Computed values

When SnAs (C2/m) is calculated with r2SCAN+D3(BJ), the highest zone-centre vibration of the computed cell is 233.5 cm⁻¹. We ran MACE-MPA-0 (machine-learned potential) on tetragonal BiSbO₄ (I4₁/a, tetragonal) (remark: without LO-TO splitting) and found that its highest zone-center phonon frequency is 679 cm-1. In experiments on BiSbO4 (C2/c), the highest zone-centre phonon is 783 cm⁻¹ (powder, Raman). We ran TM on ZrO2 (P42/nmc) (+2% uniaxial strain along [100]) and found that its energy relative to the unstrained cell is 3.091 meV/atom and its uniaxial stress, positive in tension is 4.388 GPa. We ran r2SCAN meta-GGA on Cs4RbCuO2Se (P4/mmm) and found that its formation energy is -1.19 eV/atom. We ran r2SCAN meta-GGA on Sc2AgGa3 (P3m1) (remark: without LO-TO splitting) and found that its highest zone-center phonon frequency is 238 cm-1. We ran r2SCAN meta-GGA on monoclinic Cs₂SiS₃ (C2/m, monoclinic) and found that its volume is 33.8 Å³/atom. When cubic CsGaH₄ (F4̄3m, cubic) is calculated with r2SCAN meta-GGA, the theoretical smallest direct gap is 5.178 eV. We ran DD-r2SCANH on tetragonal B₂AsSb (P4̄m2, tetragonal) (uniaxially strained by -1.5% along [001]) and found that its theoretical band gap is 1.26 eV. When tetragonal VRu (P4/mmm, tetragonal) is calculated with DFT-LDA, the formation energy is -0.21 eV/atom. We ran r2SCAN meta-GGA on trigonal Ba₂BO₃Br (P321, trigonal) and found that its density is 3.915 g/cm³, its mean distance to the nearest neighbour is 2.019 Å, its lattice constant a is 5.263 Å, its lattice constant c is 7.308 Å and its mean distance from Ba to its 3 nearest neighbours is 2.485 Å. When tetragonal Ti₄CN₂ (I4̄m2, tetragonal) is calculated with HSEsol, the volume is 10.6 Å³/atom. We ran HSE06 hybrid DFT on hexagonal AuZn₅ (P6̄2m, hexagonal) (at a pressure of 7.5 GPa) and found that its volume is 14.1 Å³/atom. When hexagonal BaBr₂ (uniaxially strained by +1.5% along [11̄00]) is calculated with r2SCAN meta-GGA, the lattice constant a is 8.627 Å, the lattice constant c is 4.861 Å, the density is 4.775 g/cm³, the mean distance to the nearest neighbour is 3.322 Å, the shortest distance from Br to its first shell of neighbours is 3.227 Å and the longest distance from Br to its first shell of neighbours is 3.930 Å. Experimentally, unstrained BaBr2 (C23, Pnma) has a density of 4.781 g/cm³. When orthorhombic YNiAl₂ (Cmcm, orthorhombic) is calculated with GGA-PBEsol (remark: doubtful: the average over energy may be far from the value at the Fermi level itself, and can even change the other way), the density of states within about 0.2 eV of the Fermi level is 0.466 states/eV per atom. We ran DFT-LDA on trigonal Na₆OPo₂ (P3̄m1, trigonal) and found that its theoretical smallest direct gap is 0.756 eV. We ran GGA-PBEsol on LaZr3N4 (Pm-3m) and found that its Poisson's ratio (Hill average) is 0.250, its longitudinal speed of sound in a polycrystal is 7.376 km/s, its transverse speed of sound in a polycrystal is 4.259 km/s and its elastic Debye temperature is 594.1 K. When monoclinic RbSnH₂ (C2, monoclinic) is calculated with GGA-PBEsol, the static dielectric constant is 6.3. When Co4S3OCl4 (P3m1) (on the lattice of Ir4S3OCl4) is calculated with HSE06 hybrid DFT, the net magnetic moment is 0.00 μB/atom. When ScVO4 (Cmcm) is calculated with r2SCAN+D3(BJ), the lowest optical phonon at the zone centre (negative if imaginary) is 142.8 cm⁻¹, the mean electronic relative permittivity is 4.147 and the long-wavelength refractive index (mean over directions) is 2.036. We ran GGA-PBEsol on rhombohedral V₆WO₁₂ (R3̄, rhombohedral) (at the lattice parameters of In₆WO₁₂) (remark: doubtful: this method may have relaxed the cell to another structure than the given one) and found that its lowest optical phonon at the zone centre (negative if imaginary) is -102.3 cm⁻¹. When tetragonal Ti₂Rh₂AsP (P4̄m2, tetragonal) is calculated with HSE06 hybrid DFT, the theoretical smallest direct gap is 1.637 eV. When orthorhombic YSn (Cmcm, orthorhombic) is calculated with r2SCAN+D3(BJ)-ATM, the volume is 27.2 Å³/atom. When HfAuIn (F-43m) is calculated with GGA-PBEsol, the volume is 21.7 Å³/atom. When monoclinic Fe₅Si (C2/m, monoclinic) is calculated with HSE06 hybrid DFT, the theoretical band gap is 0.00 eV.